Calculated properties

formula; symmetry; case; theory; result; measured
monoclinic Cu₂SnBr₆; C2; -; r2SCAN+rVV10; "D_calc 5.00 g/cc; E_hull (compound itself excluded from the hull) 15 meV atom⁻¹; E_coh 2.84 eV per atom"; -
MnTi3O6; C2/c; -; r2SCAN+U; "largest site-resolved magnetic moment 4.18 Bohr magnetons; magnetization 0.00 T; FM stabilisation energy against the most favourable competing order -5 meV per magnetic atom"; -
TiMnFe2Sb2; Pmm2; -; DFT-PBE; net spin moment 0.00 Bohr magnetons per atom; -
rhombohedral Ba₄LaSbTe₄; R3m; start: r²SCAN; G0W0 from r2SCAN; "G0W0-corrected r2SCAN minimum direct band gap 1.88 eV; smallest vertical gap minus band gap by single-shot GW on r2SCAN orbitals 0.26 eV"; -
monoclinic CrCO₃; C2/m; -; r2SCAN+U; "largest site-resolved magnetic moment 3.04 Bohr magnetons; magnetization 0.00 T; FM stabilisation energy against the most favourable competing order -14 meV per magnetic atom"; -
LiInCl2; I4/mcm; -; r2SCAN+rVV10; cell volume per atom 22.9 A^3/atom; -
cubic Laves phase EuPt₂; -; -; DFT-PBE; incompressibility 134 GPa; -
alpha-arsenic telluride; C2/m; -; r2SCAN+rVV10; formation energy -0.01 eV per atom; formation enthalpy -9 kcal/mol (298 K)
triclinic CrReF₆; P-1; -; r2SCAN+U; "D_calc 5.39 g/cc; E_hull (compound itself excluded from the hull) 128 meV atom⁻¹"; -
cubic HgW₂Cl₆; Fm-3m; spins: c; r2SCAN with spin-orbit coupling; r2SCAN+SOC band gap 0.81 eV; -
monoclinic Ni₂BeSi; P2₁; -; DFT-r2SCAN; cell volume per atom 10.0 A^3/atom; -
monoclinic mercury(II) bromide iodide; P2₁; -; r2SCAN+rVV10; "D_calc 6.33 g/cc; E_hull (compound itself excluded from the hull) 10 meV atom⁻¹; E_coh 1.65 eV per atom"; -
MgNi3Be2; P6/mmm; -; DFT-r2SCAN; incompressibility 141 GPa; -
tetragonal Zr₂FeCo₃Si₄; P-4m2; -; DFT-r2SCAN; "shear modulus of elasticity 120.2 GPa; E 300 GPa"; -
KMn2F7; C2/c; -; r2SCAN+U; "largest site-resolved magnetic moment 3.34 Bohr magnetons; magnetization 0.62 T; FM stabilisation energy against the most favourable competing order 20 meV per magnetic atom"; -
cubic nickel hydride; Fm-3m; double counting: fixed, kelvin: 600; PBEsol+DMFT at 600 K with a fixed double counting, paramagnetic; "paramagnetic DMFT band gap 0.0 eV; ratio of the DMFT effective mass to the band mass 1.6; DMFT Sommerfeld coefficient per mole of formula units 2.5 mJ/(mol K²); largest PM-state long-lived site magnetic moment along one axis calculated with DMFT 0.1 Bohr magnetons; largest equal-time local moment ⟨m_z²⟩^(1/2) from dynamical mean-field theory (DMFT) 0.98 Bohr magnetons"; -
LuY2Co; Pnma; -; DFT-PBEsol; net spin moment 0.00 Bohr magnetons per atom; -
tetragonal LiTlHgTe₂; I-4m2; -; HSEsol; "computed minimum direct band gap 1.60 eV; D_calc 7.70 g/cc; E_hull (compound itself excluded from the hull) 21 meV atom⁻¹"; -
tetragonal MgIn; P4/mmm; -; DFT-r2SCAN; cell volume per atom 22.7 A^3/atom; volume 23.03 Å³/atom (diffraction)
tetragonal Ba₂CuO₄; I4/mmm; -; DFT-r2SCAN; net spin moment 0.00 Bohr magnetons per atom; -
pyrochlore Y₂Mo₂O₇; -; -; DFT-r2SCAN; net spin moment 0.36 Bohr magnetons per atom; -
orthorhombic ZrMo₂Ni₂B₄; Immm; -; DFT-r2SCAN; cell volume per atom 10.3 A^3/atom; -
monoclinic SrSe₁₅O₃₁; Pm; -; DFT-HSE06; computed band gap 4.53 eV; -
triclinic NaTiVF₆; P1; -; r2SCAN+U; "largest site-resolved magnetic moment 2.25 Bohr magnetons; magnetization 0.00 T; FM stabilisation energy against the most favourable competing order -2 meV per magnetic atom"; -